crystal  space group  experimental value  method  shear modulus [GPa]  Young's modulus [GPa]
M'-YTaO$_4$  P2/c  YTaO4 (P2/c): Young's modulus = 182 GPa (film, nanoindentation)  r2SCAN  76.3  197